At the r2SCAN meta-GGA level, chalcopyrite CuBSe2 [I-42d] shows an average volume per atom of 17 Å³/atom.
At the HISS level, NiO [R-3m] shows a theoretical bandgap of 5.8 eV. Measurements on NiO (R-3m) find a band gap of 4.0 eV (powder, O K-edge x-ray emission and absorption).
According to DFT (PBEsol), InGa2Al3P6 [P-4m2] (remark: without LO-TO splitting) has a top zone-centre optical mode of 456 cm-1.
According to optB88-vdW, Zr2PdAl3 [R-3m] (uniaxially strained by -1.5% along [1-100]) has a D(E) averaged from about 0.2 eV below to about 0.2 eV above EF of 1.044 states/eV per atom, an elastic strain energy of 2.357 meV per atom and a uniaxial stress (tension positive) of -2.860 GPa.
At the SevenNet-0 (machine-learned potential) level, NaCuHgHfSSe3 [P1] shows a Hill-averaged shear modulus GH of 9.00 GPa, a modulus of elasticity (Hill average) of 24.98 GPa, a ν_VRH of 0.388, a vL (polycrystal) of 2.973 km/s, an aggregate shear-wave velocity VS of 1.274 km/s and a Debye temperature ΘD from the average sound velocity of 142.0 K.
According to DFT (PBEsol), Hf2NbCN2 [I4mm] has a B0 of 284 GPa.
At the DFT (PBEsol) level, chalcopyrite ZnSiN2 (external pressure of 15 GPa) (remark: without LO-TO splitting) shows a top zone-centre optical mode of 955 cm-1.
At the DFT (PBEsol) level, LaTi3 [Cmmm] shows an average volume per atom of 19 Å³/atom.